First-principles data

r²SCAN gives cubic SrRbBO3 (P213) a V/N of 19 Å^3/atom. r2SCAN+rVV10 gives chalcopyrite MgGeP2 a V/N of 22 Å^3/atom. r²SCAN predicts that Gd3YO6 (R-3) has a V/N of 16 Å^3/atom. r²SCAN gives LaScGe (I4/mmm) a V/N of 26 Å^3/atom. optB86b-vdW gives tetragonal AuHf (P4/nmm) a V/N of 19 Å^3/atom. r²SCAN predicts that orthorhombic PdNi2Sc6 (Immm) has a V/N of 19 Å^3/atom. Measurements on Rb2O (Fm-3m) find a volume of 25.52 Å³/atom (diffraction). r²SCAN gives antifluorite Rb2O a V/N of 26 Å^3/atom. Measurements on CsSmMnSe3 (Cmcm) find a volume of 31.32 Å³/atom (153 K, diffraction). r2SCAN+rVV10 gives CsSmMnSe3 (Cmcm) a V/N of 31 Å^3/atom. r²SCAN gives triclinic Ag5Se3 (P-1) a V/N of 22 Å^3/atom. r²SCAN gives orthorhombic Al2SrS4 (Cccm) a V/N of 24 Å^3/atom. Experimentally, Mo5Cu4O17 (P-1) has a volume of 12.15 Å³/atom (diffraction). r2SCAN+U+rVV10 gives triclinic Mo5Cu4O17 (P-1) a V/N of 12 Å^3/atom. r²SCAN predicts that tetragonal PdCr3N (P-4m2) (NM calculation) has a V/N of 11 Å^3/atom. When Ag2Se (P212121) is measured, the volume is 19.80 Å³/atom (diffraction). r²SCAN predicts that Ag2Se (Pnma) has a V/N of 20 Å^3/atom. r²SCAN predicts that chalcopyrite MgSiN2 has a V/N of 11 Å^3/atom. HSE gives cubic VCa6O8 (Fm-3m) a V/N of 14 Å^3/atom. In experiments on FeTi (Pm-3m), the volume is 13.18 Å³/atom (diffraction). r²SCAN gives B2 FeTi a V/N of 13 Å^3/atom. r2SCAN+rVV10 gives monoclinic Rb2Ge2S5 (C2/c) a V/N of 28 Å^3/atom. HSE gives triclinic V4Bi6CaO20 (P-1) a V/N of 15 Å^3/atom. r²SCAN gives monoclinic Cr3TlS5 (C2/m) a V/N of 19 Å^3/atom. r²SCAN gives tetragonal GaMnGe (P4/nmm) a V/N of 16 Å^3/atom. r²SCAN gives rhombohedral SrCa2P2O8 (R-3m) a V/N of 12 Å^3/atom. r²SCAN gives monoclinic Cr2MoV8 (C2/m) a V/N of 13 Å^3/atom. r²SCAN gives tetragonal GaTi5Sb2 (I4/mcm) a V/N of 18 Å^3/atom. r²SCAN predicts that cubic Zn3Hf (Pm-3m) (NM calculation) has a V/N of 16 Å^3/atom. Measurements on MnGeO3 (Pbca) find a volume of 12.20 Å³/atom (diffraction). r2SCAN+U predicts that MnGeO3 ilmenite has a V/N of 10 Å^3/atom. r2SCAN+U predicts that monoclinic VAl2O5 (C2/c) has a V/N of 11 Å^3/atom. r²SCAN gives hexagonal Co2Sc6Ge (P-62m) a V/N of 20 Å^3/atom. r2SCAN+U gives CuMnTeO6 (Pc) a V/N of 10 Å^3/atom. r²SCAN gives cubic Ga4Cr (Im-3m) a V/N of 18 Å^3/atom. r2SCAN+rVV10 gives triclinic SnCsS3 (P-1) a V/N of 30 Å^3/atom. r²SCAN gives orthorhombic SnCaBa (Pnma) a V/N of 38 Å^3/atom. r²SCAN predicts that orthorhombic CdSbP (I212121) has a V/N of 27 Å^3/atom.